Co2TlSe2 (I4/mmm): theory against experiment

### Lattice constant a
| source | value | notes |
|---|---|---|
| experiment | 3.831 Å | diffraction |
| PBEsol | 3.774 Å | calculated |

### Lattice constant c
| source | value | notes |
|---|---|---|
| experiment | 13.54 Å | X-ray diffraction |
| experiment | 13.44 Å | diffraction |
| PBEsol | 13.2 Å | calculated |

### Volume
| source | value | notes |
|---|---|---|
| experiment | 19.73 Å³/atom | diffraction |
| SevenNet-l3i5 (machine-learned potential) | 20.49 Å³/atom | calculated |
| PBEsol | 18.84 Å³/atom | calculated |